We ran DFT (r2SCAN) on a neutral Se-site vacancy (V_Se) (3-fold site) in rhombohedral Mo6EuSe8 in R-3 (30-atom cell) and found that its density of states within about 0.4 eV of the Fermi level is 0.649 states/eV per atom, its spin polarisation near the Fermi level is 35.30 %, its net spin moment of the cell is 13.85 μB and its largest spin moment on one atom is 6.472 μB.
We ran DFT-PBEsol on A15 AuV3 and found that its density of states within about 0.4 eV of the Fermi level is 1.395 states/eV per atom.
When Ti8AlC4 in I4/m is calculated with DFT-PBEsol, the density of states within about 0.4 eV of the Fermi level is 0.611 states/eV per atom.
We ran DFT (r2SCAN) on Gd2Ni8SiGe in Immm and found that its density of states within about 0.4 eV of the Fermi level is 0.612 states/eV per atom, its spin polarisation near the Fermi level is 6.34 %, its shear modulus (Hill average) is 72.64 GPa, its Young's modulus (Hill average) is 189.6 GPa, its highest zone-centre vibration of the computed cell is 382.2 cm⁻¹ and its largest spin moment on one atom is 7.074 μB.
We ran rev-vdW-DF2 on Ag3AsO4 in P-43n and found that its density of states within about 0.4 eV of the Fermi level is 0.283 states/eV per atom.
When neutral Al on the Ag site (Al_Ag) in orthorhombic Al3Cu4Ag in Pmma (32-atom cell) is calculated with r²SCAN+SOC, the density of states within about 0.4 eV of the Fermi level is 0.201 states/eV per atom.
When rocksalt MnN in Fm-3m is calculated with hybrid DFT (HSE06) (remark: not the ground state), the density of states within about 0.4 eV of the Fermi level is 0.243 states/eV per atom, the spin polarisation near the Fermi level is 84.50 % and the largest spin moment on one atom is 3.869 μB. In experiments on MnN (theta-MnN, tetragonally distorted NaCl type, I4/mmm), the ordered moment is 3.3 μB (for Mn, 300 K, neutron powder diffraction).
We ran GFN1-xTB (tight binding) on a neutral C-site vacancy (V_C) in monoclinic Si5C in P2/m (48-atom cell) and found that its density of states within about 0.4 eV of the Fermi level is 0.242 states/eV per atom.
When substitutional La on the Y site (La_Y) in tetragonal CrMnYSi2 in I-4m2 (1 in 5) is calculated with HSE03, the density of states within about 0.4 eV of the Fermi level is 0.295 states/eV per atom, the spin polarisation near the Fermi level is 19.45 %, the net spin moment of the cell is 1.155 μB and the largest spin moment on one atom is 4.042 μB.
We ran DFT-PBEsol on hexagonal Al3Ni2Sc in P6_3/mmc and found that its density of states within about 0.4 eV of the Fermi level is 0.419 states/eV per atom.
When Si substituting for Cu (site 1 of 2) in Cu3SbS4 in Pmn21 (1 in 12) is calculated with hybrid DFT (HSE06), the density of states within about 0.4 eV of the Fermi level is 0.116 states/eV per atom.
We ran hybrid DFT (HSE06) on a neutral C-site vacancy (V_C) (site 4 of 8) in trigonal MoTa4Si3C8 in P3m1 (48-atom cell) and found that its density of states within about 0.4 eV of the Fermi level is 0.321 states/eV per atom.